{"compound": "SrAg2Te2 (10-11) surface", "space_group": "P-3m1", "system": "t_film = 3.5 Å", "method": "HSE", "computed smallest valence-to-conduction band gap at the same k-point [eV]": 1.749}
{"compound": "In4GaP5", "space_group": "I-4m2", "measured": "Ga0.2In0.8P (alloy, F-43m): band gap 1.54 eV (single crystal, 300 K, direct, absorption)", "method": "r²SCAN", "computed smallest valence-to-conduction band gap at the same k-point [eV]": 1.124}
{"compound": "Hg2Zn3Se5", "space_group": "Imm2", "method": "r²SCAN+SOC", "computed smallest valence-to-conduction band gap at the same k-point [eV]": 0.511}
{"compound": "Ba6PtS5 (0 1 0) surface", "space_group": "C2/m", "system": "t_film = 6.7 Å", "method": "HSE12s+SOC", "computed smallest valence-to-conduction band gap at the same k-point [eV]": 1.584}
{"compound": "AgBO2", "space_group": "C2/c", "method": "HSE", "computed smallest valence-to-conduction band gap at the same k-point [eV]": 3.265}
{"compound": "AgAlTe2", "system": "(010)-cut slab, slab thickness ca. 9 Å, Miller indices {110} in the underlying cubic lattice, S substitution at the outermost Te positions", "method": "HSE", "computed smallest valence-to-conduction band gap at the same k-point [eV]": 2.314}
{"compound": "TiS3", "space_group": "Cmcm", "measured": "TiS3 (P21/m): optical gap 1.07 eV (at an unstated temperature, from the photocurrent's spectrum, on interconnected ribbons)", "method": "vdW-DF-cx", "remark": "doubtful: the gap is so narrow that the bands may be crossed or inverted", "computed smallest valence-to-conduction band gap at the same k-point [eV]": 0.130}
{"compound": "YAlCO", "space_group": "R-3m", "system": "(11-20) surface, 8.6 Å film", "method": "LDA", "computed smallest valence-to-conduction band gap at the same k-point [eV]": 0.881}